Computed values

In the lab, unstrained ZrS3 (P21/m) shows a highest zone-centre phonon of 525 cm⁻¹ (Raman). zirconium trisulphide (ZrS$_{3}$) in P2$_{1}$/m, No. 11 (+1% uniaxial strain parallel to [100]) was studied in PET-OMat-S+D3(BJ) (machine-learned potential) (remark: without LO-TO splitting), where its highest zone-center phonon equals 516 cm⁻¹.
CsK4H5 in C2/m (-0.5% biaxial strain in the (001) plane) was studied in PBEsol, where its volume equals 24 Å³ per atom.
Within HSE06, Ba$_{3}$BN$_{3}$ in P4/mmm, No. 123 is found to have an electron effective mass of 0.44 electron masses.
Within r2SCAN, Hg2Mg2Se3Te in P-4m2 is found to have an electron effective mass of 0.09 electron masses.
Within PBEsol, Al2AsSb in I-42d (+1.2% biaxial strain in the (001) plane) is found to have a volume of 26 Å³ per atom.
Within PBEsol, CaPdAlGe in R3m is found to have an elastic constant C13 of 38.27 GPa, an elastic constant C33 of 76.62 GPa, an elastic constant C44 of 32.11 GPa, a Drude plasma energy (mean over directions) of 4.658 eV, a Drude plasma energy (in the basal plane) of 4.897 eV and a Drude plasma energy (along c) of 4.138 eV.
the silver tin bromide AgSn$_{2}$Br$_{5}$ in C2/c, No. 15 was studied in PBEsol, where its electron effective mass equals 0.52 electron masses.
the cesium sodium tin antimonide CsNaSn$_{2}$Sb$_{2}$ in P$\bar{3}$m1, No. 164 was studied in HSE06 (remark: doubtful), where its lowest optical phonon at the zone centre (negative if imaginary) equals -103.6 cm⁻¹.
the lithium gold silicide LiAuSi$_{2}$ in P$\bar{6}$m2, No. 187 was studied in PBEsol (remark: doubtful), where its lowest optical phonon at the zone centre (negative if imaginary) equals 68.38 cm⁻¹.
the rubidium lithium cadmium oxide RbLiCdO$_{2}$ in C2/m, No. 12 (+3% (001) biaxial strain) was studied in r2SCAN, where its static dielectric constant equals 9.
Within r2SCAN, La2AgCd3 in P-6m2 (on the lattice of La2AgIn3) is found to have a density of states within about 0.2 eV of the Fermi level of 1.102 states/eV per atom, a Drude plasma energy (mean over directions) of 3.521 eV, a Drude plasma energy (in the basal plane) of 3.443 eV, a resistivity times mean free path, ρλ (mean over directions) of 15.62 10⁻¹⁶ Ω m² and a resistivity times mean free path, ρλ (in the basal plane) of 17.25 10⁻¹⁶ Ω m².
the Y-Zn-Al-In compound Y$_{3}$ZnAlIn in I4/mmm, No. 139 was studied in PBEsol, where its formation energy equals -0.5 eV per atom.